Calculated properties

optB86b-vdW gives Al2 Au2 Th1 in P4/nmm, tetragonal (+1.5% biaxial strain in the (110) plane) a cell volume per atom of 20.4 Å^3/atom.

DFT (PBE) predicts that Mo2Ru2CN3 in P3m1 (at 4 GPa) has a cell volume per atom of 10.3 Å^3/atom.

MACE-MPA-0 (machine-learned potential) predicts that ordered Mg2Ge0.5Si0.5O4 in P3m1, trigonal (+3% biaxial strain in the (0001) plane) has a cell volume per atom of 11.7 Å^3/atom.

DFT (LDA) gives PbCO4 in P4/nbm a cell volume per atom of 10.0 Å^3/atom.

GFN1-xTB (tight binding) predicts that Ga4P2AsSb in Cm has a cell volume per atom of 24.3 Å^3/atom.

DFT (PBEsol) predicts that calcite-type gallium borate has a cell volume per atom of 8.6 Å^3/atom. Experiment gives GaBO3 (R-3c) a volume of 8.53 Å³/atom (100 K, diffraction).

DFT (PBE) predicts that ordered Sc0.8In0.2N in I4/mmm, tetragonal (+0.75% biaxial strain in the (001) plane) has a cell volume per atom of 12.0 Å^3/atom.

DFT (PBE) gives ordered W0.5Mo0.5 in Cmmm, orthorhombic (+0.5% uniaxial strain along [001]) a cell volume per atom of 16.1 Å^3/atom.